Simulation summary

## WC-type ZrS
r²SCAN results
E_f: -1.86 eV per atom

## Cs2NaP [P63/mmc]
LAK results
E_f: -0.35 eV per atom

## Sr3MgSiP4 [C2]
r²SCAN results
V/N: 25.4 Å³/atom

## NbCoH3 [Cmcm]
r²SCAN results
theoretical band gap: 0.00 eV

## BaMnIrO6 [P312]
r²SCAN results
mass density: 6.15 g/cm^3
energy relative to competing phases: -14 meV per atom
crystal binding energy relative to isolated atoms: 5.06 eV per atom

## Na2PuF6 [P-3]
r²SCAN results
V/N: 12.6 Å³/atom

## GaZrTe [I4/mmm]
r²SCAN results
V/N: 21.7 Å³/atom

## Rb2SrGe4 [R3m], temperature: 900, doping: 19
a constant relaxation time in r2SCAN with spin-orbit coupling results
thermoelectric power from the band structure alone for 10¹⁹ electrons/cm³ at 900 K: -454 uV/K
thermopower at 900 K for 10¹⁹ cm⁻³ hole doping within the constant scattering time approximation: 593 uV/K

## B28O41Cl2 [C2]
r2SCAN+rVV10 results
mass density: 2.41 g/cm^3
energy relative to competing phases: 30 meV per atom
crystal binding energy relative to isolated atoms: 6.67 eV per atom

## RbLuS2 [R-3m]
r²SCAN results
theoretical band gap: 2.67 eV
experimental value: RbLuS2 (R-3m): optical gap = 4.0 eV (at room temperature, from photoluminescence excitation spectra, on an Eu-doped single crystal)

## glaserite-type Cs3NaMo2O8
HSE results
theoretical band gap: 6.08 eV

## RuV2O6 [P4_2/mnm]
HSE results
Eg (HSE06): 1.61 eV

## Cr2GeO4F2 [P4_2/mnm]
GGA-PBE results
E_f: -1.96 eV per atom

## KV2F5 [Imm2]
a study of an altermagnet's splitting in HSE06 (with r2SCAN+U's k-mesh correction) results
remark: from a coarse k-mesh
average altermagnetic splitting ⟨ΔE⟩ from HSE06: 0.005 eV

## Th2Zn [I4/mcm]
r²SCAN results
V/N: 26.9 Å³/atom
experimental value: volume = 27.33 Å³/atom (diffraction)

## CrAsO4 [P21/c]
PBE+U results
E_f: -1.86 eV per atom
experimental value: CrAsO4 (phase not stated): formation enthalpy = -1062.1 kJ/mol (298.15 K)

## Fe2O(PO4) [C2/c]
HSE results
largest local moment: 3.97 Bohr magnetons
magnetization: 0.00 T
experimental value: Fe2O(PO4) (Pnma): ordered moment = 4.22 μB (for Fe, the larger of two iron sites, at 12.1 K)

## PdF2 [I4_1/amd], double counting: following, kelvin: 600
PBEsol+DMFT at 600 K, paramagnetic results
Eg (DMFT, paramagnetic): 3.7 eV
largest persistent on-site moment along one axis in the paramagnetic DMFT solution: 1.9 Bohr magnetons
largest single-axis instantaneous local moment from dynamical mean-field theory: 1.90 Bohr magnetons

## K2Si5S11 [P1]
r2SCAN+rVV10 results
theoretical band gap: 2.78 eV

## orthorhombic SrGe2
r2SCAN+rVV10 results
E_f: -0.57 eV per atom

## NaLiLu2O4 [R3m]
HSE results
V/N: 12.9 Å³/atom

## LiGa(CO3)2 [R-3]
r²SCAN results
E_f: -1.78 eV per atom

## NaNiF3 [Pnma]
r2SCAN+rVV10 results
largest local moment: 1.69 Bohr magnetons
magnetization: 0.00 T
energy change from FM to the most stable non-FM ordering: -64 meV per magnetic atom
experimental value: ordered moment = 2.2 μB (perovskite, for Ni, neutron diffraction); NaNiF3 (phase not stated): saturation moment per atom = 0.0118 μB (in a saturating field, 77 K, weak ferromagnetic moment of canted antiferromagnet)

## EuO [P6_3/mmc]
r2SCAN+rVV10 results
E_f: -2.92 eV per atom
experimental value: EuO (Fm-3m): formation enthalpy = -145.2 kcal/mol (298 K, corrected for assumed Eu2O3 content of EuO1.02 sample, aqueous solution calorimetry)